1. ordered Ge₂.₅Si₁.₅C in R3m: MACE-MPA-0 (machine-learned potential) K_0 78 GPa
2. CdHgZnTe₃ in Cm: Stillinger-Weber (force field) K_0 46 GPa
3. MgCd₂Zn₂CoO₆ in Cm: PET-OMat-S (machine-learned potential) K_0 110 GPa
4. Fe₂Co₂NiPt₃ in I4mm: PET-OMat-S (machine-learned potential) K_0 181 GPa
5. ZnCd3S3Se in Amm2: DFT (PBE) K_0 54 GPa
6. Hf₃ZrC₂Si₂ in Pm: MACE-MPA-0 (machine-learned potential) K_0 157 GPa
7. ordered CuCl₀.₅I₀.₅ in Pmc2₁: DFT (PBE) K_0 45 GPa
8. YTaMo₃W in R3m: MACE-MPA-0 (machine-learned potential) K_0 181 GPa
9. GaAlPSb in R3m: PET-OMat-S (machine-learned potential) K_0 56 GPa
10. yttrium orthoaluminate (YAlO₃) in R3̄: MACE-MPA-0 (machine-learned potential) K_0 170 GPa [lab value: YAlO3 (Pnma): bulk modulus 192 GPa (isothermal equation of state from diffraction to 8.8 GPa)]
11. Ti3Cr2N5 in R-3m: MACE-MPA-0 (machine-learned potential) (remark: not the ground state) K_0 225 GPa
12. CdMgZn₂S₂Se₂ in P2: DFT (PBEsol) K_0 62 GPa
13. indium(III) fluoride (InF₃) in R3̄m: DFT (PBEsol) K_0 93 GPa
14. FeNiTi₂O₆ in R3: CHGNet 0.3.0 (machine-learned potential) K_0 135 GPa
15. BaPbMoWO₈ in I4̄: PET-OMAD-S (machine-learned potential) K_0 65 GPa
16. B1 hafnium mononitride: r2SCAN meta-GGA K_0 292 GPa [lab value: bulk modulus 260 GPa]